Calculated properties

PET-OMAD-S (machine-learned potential) predicts that bct Si (space group I4/mmm, #139) has a second-order elastic constant C44 of 41.60 GPa, a VRH Poisson's ratio of 0.312, a Vickers hardness (empirical model) of 5.372 GPa, a speed of sound (longitudinal, polycrystalline) of 7.687 km/s, a transverse sound velocity vt of the polycrystalline aggregate of 4.016 km/s and a Debye temperature from elastic constants of 483.8 K. In the lab, Si (Fd-3m) shows a microindentation hardness of 11.27 GPa, a longitudinal speed of sound of 9101 m/s, or 9.101 km/s and a transverse speed of sound of 5.4 km/s. In the lab, Si (diamond cubic, Fd-3m) shows a Poisson's ratio of 0.28 (300 K, (100) orientation). In the lab, Si (diamond, Fd-3m) shows a Debye temperature of 645 K (300 K).

Stillinger-Weber (force field) gives Zn5S2SeTe2 (space group R3m, #160) a second-order elastic constant C44 of 27.36 GPa, a VRH Poisson's ratio of 0.335, a speed of sound (longitudinal, polycrystalline) of 5.328 km/s, a transverse sound velocity vt of the polycrystalline aggregate of 2.656 km/s and a Debye temperature from elastic constants of 307.9 K.

SevenNet-0+D3(BJ) (machine-learned potential) gives Ga2Tl2Se3Te (space group P3m1, #156) a second-order elastic constant C44 of 2.99 GPa.

SevenNet-l3i5 (machine-learned potential) gives AlLa2ScO6 (space group R3, #146) a second-order elastic constant C44 of 32.75 GPa, a VRH Poisson's ratio of 0.314, a speed of sound (longitudinal, polycrystalline) of 5.676 km/s, a transverse sound velocity vt of the polycrystalline aggregate of 2.955 km/s and a Debye temperature from elastic constants of 412.3 K.

PET-MAD-S 1.6 (machine-learned potential) gives NbP (space group I41md, #109) a second-order elastic constant C44 of 97.24 GPa, a VRH Poisson's ratio of 0.257, a speed of sound (longitudinal, polycrystalline) of 6.820 km/s, a transverse sound velocity vt of the polycrystalline aggregate of 3.899 km/s and a Debye temperature from elastic constants of 512.0 K. When NbP (I41md) is measured, the C44 is 109 GPa (tetragonal non-centrosymmetric, single crystal, 77 K, ultrasound pulse-echo).

DFT-PBEsol gives AlLi2Ti (space group Fm-3m, #225) a second-order elastic constant C44 of 76.65 GPa, an orientationally averaged unscreened plasma frequency of 3.470 eV, a ρ0λ averaged over transport directions of 14.46 10⁻¹⁶ Ω m², a VRH Poisson's ratio of 0.185, a speed of sound (longitudinal, polycrystalline) of 7.073 km/s and a transverse sound velocity vt of the polycrystalline aggregate of 4.396 km/s.

SevenNet-l3i5 (machine-learned potential) predicts that Mg4YNbO8 (space group I-4) has a second-order elastic constant C44 of 33.61 GPa, a VRH Poisson's ratio of 0.351, a speed of sound (longitudinal, polycrystalline) of 5.952 km/s, a transverse sound velocity vt of the polycrystalline aggregate of 2.853 km/s and a Debye temperature from elastic constants of 389.9 K.

PET-OMat-S (machine-learned potential) gives FeCaO2 (space group P4/mmm, #123) (lattice fixed to that of CaCuO2) a second-order elastic constant C44 of 37.67 GPa, a VRH Poisson's ratio of 0.266, a speed of sound (longitudinal, polycrystalline) of 6.760 km/s, a transverse sound velocity vt of the polycrystalline aggregate of 3.815 km/s and a Debye temperature from elastic constants of 551.7 K.

DFT-PBE gives AlIn2As3 (space group P3m1, #156) (lattice fixed to that of In2GaAs3) a second-order elastic constant C44 of 25.38 GPa, a VRH Poisson's ratio of 0.266, a speed of sound (longitudinal, polycrystalline) of 4.312 km/s, a transverse sound velocity vt of the polycrystalline aggregate of 2.435 km/s and a Debye temperature from elastic constants of 266.5 K.

PET-OMat-S (machine-learned potential) gives CuAg2Co (space group R3m, #160) a second-order elastic constant C44 of 28.39 GPa, a VRH Poisson's ratio of 0.359, a speed of sound (longitudinal, polycrystalline) of 4.157 km/s, a transverse sound velocity vt of the polycrystalline aggregate of 1.949 km/s and a Debye temperature from elastic constants of 266.5 K.

SevenNet-0+D3(BJ) (machine-learned potential) predicts that LiBiO3 (space group R-3) has a second-order elastic constant C44 of 13.99 GPa and a VRH Poisson's ratio of 0.347.

PET-MAD-S 1.6 (machine-learned potential) predicts that SnCs2GeCl6 (space group P4/mmm, #123) has a second-order elastic constant C44 of 8.52 GPa.

SevenNet-0 (machine-learned potential) predicts that CoW (space group P-6m2, #187) has a second-order elastic constant C44 of 74.13 GPa, a VRH Poisson's ratio of 0.412, a speed of sound (longitudinal, polycrystalline) of 5.373 km/s, a transverse sound velocity vt of the polycrystalline aggregate of 2.079 km/s and a Debye temperature from elastic constants of 295.9 K.

MACE-MPA-0 (machine-learned potential) gives Zr2MgCaP4 (space group P4/mmm, #123) a second-order elastic constant C44 of 38.18 GPa, a VRH Poisson's ratio of 0.251, a speed of sound (longitudinal, polycrystalline) of 6.449 km/s, a transverse sound velocity vt of the polycrystalline aggregate of 3.718 km/s and a Debye temperature from elastic constants of 455.4 K.

MACE-MPA-0+D3(BJ) (machine-learned potential) predicts that InGaAl4N6 (space group P3m1) has a second-order elastic constant C44 of 67.81 GPa.

DFT-r2SCAN gives Fe (space group Fm-3m, #225) (remark: doubtful) a second-order elastic constant C44 of 269.5 GPa, a VRH Poisson's ratio of 0.254, a speed of sound (longitudinal, polycrystalline) of 7.761 km/s, a transverse sound velocity vt of the polycrystalline aggregate of 4.458 km/s and a Debye temperature from elastic constants of 685.7 K. Experiment gives Fe (Im-3m) a longitudinal speed of sound of 6 km/s and a transverse speed of sound of 3.23 km/s (293 K, isotropic solid). Experiment gives Fe (phase not stated) a Debye temperature of 467 K (calorimetric, approximate high-temperature limit). Experiment gives Fe (α, bcc, Im-3m) a Poisson's ratio of 0.28.